First-principles data

We ran HSE06 on the CdZnS2 (110) surface in Pmn21, #31 (thickness t = 3.4 Å) and found that its calculated direct gap E_g,dir is 3.393 eV.

When the Rb2HgGeSe4 (100) surface in I-4, #82 (thickness t = 15.5 Å) is calculated with HSE06, the calculated direct gap E_g,dir is 2.195 eV.

When the CsHgBrI2 (010) surface in P21/m, #11 (thickness t = 10.1 Å) is calculated with HSE06, the calculated direct gap E_g,dir is 3.259 eV.

When the Cd3O2Cl2 (001) surface in P21/c, #14 (thickness t = 14.9 Å) is calculated with PBEsol, the calculated direct gap E_g,dir is 1.544 eV.

When a slab cut parallel to the (010) plane of Pb3Sn2Se5 (approximately 9 Å thick, {100} in cubic notation, with germanium replacing the outermost tin) is calculated with HSE12+SOC, the calculated direct gap E_g,dir is 0.507 eV.

When the KNaTl2O2 (010) surface in Cm, #8 (thickness t = 3.5 Å) is calculated with HISS, the calculated direct gap E_g,dir is 2.729 eV.

When PtS2 in P63mc, #186 is calculated with HSE06+D3(BJ), the calculated direct gap E_g,dir is 1.900 eV and the median optical transition energy is 3.875 eV.

When MgHg4SeTe4 in Imm2, #44 is calculated with HSE06, the calculated direct gap E_g,dir is 0.324 eV.

When the CaY2As2 (100) surface in P4/mbm, #127 (thickness t = 7.8 Å) is calculated with r²SCAN+D3(BJ) (remark: doubtful: the gap is so narrow that the bands may be crossed or inverted), the calculated direct gap E_g,dir is 0.129 eV.

We ran HSE06+D3 on Hf3Zr2S9Te in Cm, #8 and found that its calculated direct gap E_g,dir is 0.819 eV.

As measured, bulk ZrSe2 (P-3m1) has a smallest direct gap of 1.61 eV. We ran r²SCAN+D3(BJ) on an atomically thin sheet of ZrSe2 in R-3m, #166 (N = 4 layers) and found that its calculated direct gap E_g,dir is 1.397 eV.

When the (100) surface of WTiO4 in P21212 (9.3 Å film) is calculated with HISS, the calculated direct gap E_g,dir is 1.473 eV.

We ran HSEsol+SOC on K4ThO4 in C2/m, #12 and found that its calculated direct gap E_g,dir is 2.643 eV.

We ran HSE12s on the AlBN2 (100) surface in P-4m2, #115 (thickness t = 7.0 Å) and found that its calculated direct gap E_g,dir is 3.792 eV.

We ran HSE12 on AuSbS2 in P-1, #2 and found that its calculated direct gap E_g,dir is 2.400 eV.

We ran PBEsol on the Li2BaGeO4 (100) surface in I-42m, #121 (thickness t = 13.4 Å) and found that its calculated direct gap E_g,dir is 3.082 eV.

We ran r²SCAN on the (010) surface of Ga2Al2AsSb3 in Cm (8.5 Å film) and found that its calculated direct gap E_g,dir is 1.417 eV.

When the Rb2MgHF3 (100) surface in Immm, #71 (thickness t = 10.1 Å) is calculated with LDA, the calculated direct gap E_g,dir is 3.745 eV.

When the double perovskite Ca2AlTaO6 (010) surface (thickness t = 8.1 Å) is calculated with PBEsol, the calculated direct gap E_g,dir is 3.312 eV.

We ran MS-PBEl on Y2ScN3 in Immm and found that its calculated direct gap E_g,dir is 0.820 eV.

We ran PBEsol on a slab cut parallel to the (11-20) plane of FrLuSe2 (approximately 8 Å thick, indexed in the ordered unit cell, with Tl on the outermost Fr sites) and found that its calculated direct gap E_g,dir is 1.453 eV.

As measured, CdI2 (P63mc) has a smallest direct gap of 3.8 eV (at an unstated temperature, by optical reflectivity, on a single crystal). When an atomically thin sheet of 12H polytype of CdI2 in P-3m1, #164 (N = 3 layers) is calculated with HSEsol, the calculated direct gap E_g,dir is 3.398 eV.

We ran r²SCAN on the MgHg2Zn2Te5 (100) surface in Imm2, #44 (thickness t = 6.7 Å) and found that its calculated direct gap E_g,dir is 1.216 eV.

In experiments on bulk GaAs0.5Sb0.5 (alloy, F-43m), the band gap is 0.81 eV. When the Ga2AsSb (110) surface in Pmn21, #31 (thickness t = 8.1 Å) is calculated with HISS, the calculated direct gap E_g,dir is 1.392 eV.

We ran HSEsol on Sr2CuO2Br in R-3m, #166 and found that its calculated direct gap E_g,dir is 4.250 eV.

When the Ca2Cu2PAs (11-20) surface in P-6m2, #187 (thickness t = 6.1 Å) is calculated with BEEF-vdW, the calculated direct gap E_g,dir is 0.342 eV.

We ran rVV10 on an atomically thin sheet of Zr2S3Se in Pmn21, #31 (layer count 1) and found that its calculated direct gap E_g,dir is 0.912 eV.

When the (110) surface of PbSn2S2Se in Cmc21 (5.7 Å film) is calculated with HSE06, the calculated direct gap E_g,dir is 2.454 eV.

When the (010) surface of BeZnTe2 in Pna21 (4.1 Å film) is calculated with HSE06, the calculated direct gap E_g,dir is 3.527 eV.

When the (110) surface of VN in I41md (7.5 Å film) is calculated with HSE06, the calculated direct gap E_g,dir is 0.751 eV.

When an atomically thin sheet of SnGeSe2 in P21/c, #14 (layer count 1) is calculated with HISS, the calculated direct gap E_g,dir is 2.158 eV and the m_h* (harmonic average over directions) is 0.230 m_0.

Experimentally, bulk As (black arsenic, Cmce) has a band gap of 0.3 eV (direct, bulk). We ran LDA on an atomically thin sheet of rhombohedral As (N = 2 layers) (remark: doubtful: the gap is so narrow that the bands may be crossed or inverted) and found that its calculated direct gap E_g,dir is 0.490 eV.